MgCd4ZnS6 in P3m1, trigonal (+2.4% equibiaxial strain in (10-10), other strain components zero) was studied in PW91, where its calculated band gap equals 1.19 eV.
Within PBE+rVV10L, Hf5Si3 in P6_3/mcm, hexagonal is found to have a density of states within about 0.4 eV of the Fermi level of 0.476 states/eV per atom.
Within LAK, PdNi in R-3m, rhombohedral is found to have a net magnetic moment of 0.59 μB/atom.
Tl3AsS3 in R3m, rhombohedral (biaxial ε∥ = -2%, (11-20) plane) was studied in rSCAN, where its mean electron effective mass equals 0.50 m_e.
Within PBE0@PBE, KLaZr2O6 in P4/mmm (at 5 GPa) is found to have a calculated smallest direct gap of 5.858 eV.
Within DFT (PBEsol), γ-SnF2 in P41212 (+3% uniaxial strain along [001]) is found to have a calculated band gap of 3.13 eV.
In the lab, HgSO4 (Pmn21) shows a volume of 12.65 Å³/atom (diffraction). HgSO4 (mercuric sulfate) in Pmn2_1, orthorhombic was studied in DFT (PBE), where its volume equals 13.7 Å³/atom.
Pd3Ag3Sn2 in Pm, monoclinic (in the unit cell of Ni3Ag3Sn2) was studied in DFT (PBE), where its calculated band gap equals 0.00 eV.
Within DFT (PBE), a sheet of ZrTiSn2S8 (+1% in-plane biaxial strain) is found to have an ionization energy of 6.54 eV.
Within DFT (PBE), RhCo3 in Cmmm, orthorhombic (biaxial ε∥ = +0.8%, (010) plane) is found to have a lattice constant a of 5.181 Å, a lattice constant b of 7.098 Å, a lattice constant c of 2.606 Å, a density of 9.693 g/cm³, a mean distance to the nearest neighbour of 2.554 Å and a shortest distance from Co to its first shell of neighbours of 2.554 Å.
Sr2SnTiO6 in I4/m, tetragonal (biaxial ε∥ = -1.5%, (100) plane) was studied in DFT-LDA, where its calculated smallest direct gap equals 3.172 eV.
TiPdNi2Si8 in Cmmm was studied in BLYP, where its density of states within about 0.4 eV of the Fermi level equals 0.426 states/eV per atom.
Within PBE+D3(BJ), Ga2TeSe in P63mc (-1.5% biaxial strain in the (0001) plane) is found to have a lowest optical phonon at the zone centre (negative if imaginary) of 16.92 cm⁻¹.
Li3NbS4 in P-43m, cubic was studied in AM05+U, where its volume equals 28.5 Å³/atom.
When ZrSi (B27 orthorhombic, Pnma) is measured, the formation enthalpy is -35 kcal/mol. ZrSi (zirconium monosilicide) in Cmmm, orthorhombic was studied in DFT (r2SCAN), where its formation energy equals -0.56 eV/atom.
Within DFT (PBEsol), CoNi2Cu in C2/m (+1% biaxial strain in the (001) plane) is found to have a density of states within about 0.2 eV of the Fermi level of 1.083 states/eV per atom, a mean Fermi velocity of 2.566 10⁵ m/s, a spin polarisation near the Fermi level of -67.86 %, a largest spin moment on one atom of 1.663 μB, an energy relative to the unstrained cell of 2.117 meV/atom and a mean in-plane stress, positive in tension of 3.153 GPa.